When Al6 As2 P1 Sb3 (P3m1) ((0001)-plane biaxial strain: +0.75%) is calculated with GGA-PBEsol, the computed lowest direct band-gap energy E_dir is 0.230 eV. We ran GGA-PBEsol on ScIn3Ga2N6 (P3m1) and found that its harmonic average of the effective mass of holes over crystal directions is 0.353 mₑ, its isotropic shear modulus μ (Hill approximation) is 59.71 GPa, its E_VRH is 158.1 GPa, its C11 is 235.8 GPa and its C12 is 108.9 GPa. When B1 Pd1 (I4/mmm) is calculated with rev-vdW-DF2, the density of states within about 0.2 eV of the Fermi energy is 0.264 states/eV per atom and the average v_F is 4.726 10⁵ m/s. When A15 V₃Au (Pm3̄n) ((001)-plane biaxial strain: -2.4%) is calculated with r²SCAN+SOC, the strain energy E_s is 23.39 meV atom⁻¹ and the mean in-plane stress σ_∥ (positive = tensile) is -11.52 GPa. We ran r2SCAN meta-GGA on Si7C (Cm) (remark: without LO-TO splitting) and found that its ω_max(Γ) is 643 cm-1. When MoHfFeAl (P4mm) is calculated with PBEsol+SOC, the density of states within about 0.2 eV of the Fermi energy is 0.905 states/eV per atom, the largest atomic spin magnetic moment is 1.110 μ_B and the maximum absolute m_orb over all atomic sites is 0.032 μ_B. We ran r2SCAN meta-GGA on Cd1 Mg1 S4 Zn2 (Cm) ((001) in-plane biaxial strain of +2.4%, no out-of-plane cell relaxation) and found that its computed lowest direct band-gap energy E_dir is 2.323 eV. We ran HISS on Mg1 Pd1 Zn1 (Amm2) and found that its computed bandgap is 0.00 eV. We ran r²SCAN+rVV10 on cadmium metastannate (R3c) and found that its computed lowest direct band-gap energy E_dir is 1.535 eV. Measurements on CdSnO3 (Pnma) find an optical gap of 3.0 eV (at an unstated temperature). When As2 Ga4 N1 P1 (Pm) is calculated with r2SCAN meta-GGA, the volume is 18.9 Å³ per atom. When Sc₂CH₂ (P3̄m1) is calculated with r²SCAN+D3(BJ), the ρ_calc is 3.252 g/cm^3, the mean nearest-neighbour distance is 2.143 Å, the cell parameter a is 3.349 Å, the lattice parameter c is 5.464 Å and the average of the 3 shortest interatomic distances from the H site is 2.122 Å. When MoPtS2Se2 (P-6m2) is calculated with r²SCAN+D3(BJ), the density of states within about 0.2 eV of the Fermi energy is 0.457 states/eV per atom. We ran r2SCAN meta-GGA on C1 Ge1 Sn2 (P4̄m2) and found that its formation energy from the elements is 0.58 eV/atom. We ran PET-OMAD-S (machine-learned potential) on Al2 Ga5 In1 Sb8 (R3m) and found that its isotropic shear modulus μ (Hill approximation) is 25.06 GPa, its E_VRH is 63.78 GPa, its C11 is 84.56 GPa, its C12 is 29.96 GPa, its C13 is 24.54 GPa and its C33 is 93.00 GPa. When rubidium hexafluorobromate(V) (R3̄m) ((101̄0)-plane biaxial strain: +1.5%) is calculated with GGA-PBEsol (remark: without LO-TO splitting), the ω_max(Γ) is 555 cm-1. Measurements on unstrained RbBrF6 (R-3) find a highest zone-centre phonon of 564 cm⁻¹ (powder, Raman spectroscopy at room temperature). We ran DFT-LDA on I6 Na1 Rb2 Tl1 (R3̄) and found that its computed bandgap is 0.55 eV.